Experimentally, unstrained Se (P3121) has a volume of 26.10 Å³/atom (diffraction). PBE+D3(BJ) gives trigonal Se (space group P3_221, #154) (under biaxial strain of -1.2% in the (10-10) plane) a volume of 24 Å³/atom.
DFT (LDA) gives ZrHfN2 (space group C2/m, #12) a calculated band gap of 0.0 eV.
AM05 gives AlZnScO4 (space group R3m, #160) (under biaxial strain of -3% in the (0001) plane) an electron effective mass of 0.42 m_e.
DFT-PBEsol predicts that Pb5C4Ge (space group P3m1, #156) (at a pressure of 1 GPa) has a volume of 20 Å³/atom.
PBE+D3(BJ) predicts that WS2 (space group P63/mmc) (+3% biaxial strain in the (0001) plane) has an energy relative to the unstrained cell of 27.49 meV/atom and a mean in-plane stress, positive in tension of 8.153 GPa.
revPBE predicts that TiRu3O8 (space group Immm) (+1.6% biaxial strain in the (001) plane) has a calculated band gap of 0.0 eV.
DFT-PBEsol gives a two-dimensional (2D) nanosheet of FeCrBr6 (remark: not the ground state) a lattice constant a of 6.336 Å, a mean distance to the nearest neighbour of 2.483 Å, a height between the outermost atoms of 2.880 Å, a shortest distance from Fe to its first shell of neighbours of 2.524 Å and a longest distance from Fe to its first shell of neighbours of 2.524 Å.
DFT-PBE gives V5ScGe5 (space group C2/m, #12) a largest spin moment on one atom of 0.010 μB.
As measured, NaAgO (I-4m2) at ambient pressure has a volume of 17.37 Å³/atom (diffraction). DFT-PBEsol predicts that NaAgO (space group P4/mmm, #123) (at a pressure of 2.5 GPa) has a volume of 15 Å³/atom.
DFT-PBEsol gives ZrSiC2 (space group P3m1) (+2% biaxial strain in the (0001) plane, other dimensions held) a calculated band gap of 0.8 eV.
PET-OMat-S (machine-learned potential) predicts that Nb2CN (space group P4/mmm) has an energy relative to the R-3m order of 52.05 meV/atom.
DFT-PBEsol gives Sr2ZrSnO6 (space group I4/m) (remark: doubtful) a hole mass (harmonic mean over directions) of 2.369 m_e.
DFT-PBEsol gives CuK5Sb2 (space group R-3m, #166) (under biaxial strain of +2.4% in the (0001) plane) a volume of 36 Å³/atom.
DFT-PBE predicts that Pd2CaAs2 (space group I4/mmm, #139) ((001)-plane biaxial strain: +3%, cell clamped out of plane) has a lowest optical phonon at the zone centre (negative if imaginary) of -28.22 cm⁻¹.
As measured, VO2 (P42/mnm) has a formation enthalpy of -713 kJ/mol (tetragonal). DFT-PBE predicts that tetragonal rutile VO2 has a formation energy of -2.3 eV/atom.
DFT-PBEsol gives Co4B3 (space group C2/c) a magnetic moment of 0.1 μB/atom.
AM05 predicts that Sc3C2Cl (space group P-3m1, #164) has a formation energy of -1.0 eV/atom.
DFT-PBEsol gives NbSe2F (space group Amm2) (at 8 GPa) a lattice constant a of 3.996 Å, a lattice constant b of 9.694 Å, a lattice constant c of 9.578 Å, a density of 4.831 g/cm³, a mean distance to the nearest neighbour of 2.220 Å and a shortest distance from Se to its first shell of neighbours of 2.371 Å.
PBE+D3(BJ) predicts that GaTlSSe (space group P-6m2, #187) has a density of 6.151 g/cm³, a mean distance to the nearest neighbour of 2.535 Å, a lattice constant a of 3.884 Å, a lattice constant c of 15.92 Å and a mean distance from the Tl site to its 4 nearest neighbours of 2.655 Å.
DFT (LDA) predicts that ZnCNi3 (space group Pm-3m, #221) (under biaxial strain of +3% in the (001) plane) has a density of states within about 0.2 eV of the Fermi level of 0.801 states/eV per atom, an energy relative to the unstrained cell of 24.93 meV/atom and a mean in-plane stress, positive in tension of 12.47 GPa.
DFT-PBEsol predicts that C15 CaAl2 (space group Fd-3m) (at 1.5 GPa) has a calculated band gap of 0.0 eV.
DFT-PBE predicts that AlIn3P3As (space group Amm2, #38) (at a pressure of 1 GPa) has a longest distance from Al to its first shell of neighbours of 2.704 Å and a change in volume of -1.316 %.
GW (G0W0 from PBEsol) gives α-GeTe (space group R3m) a calculated smallest direct gap of 0.508 eV.
DFT-PBE gives CdSiN2 (space group R3m, #160) (at a pressure of 8 GPa) (remark: without LO-TO splitting) a highest zone-center phonon of 1091 cm-1.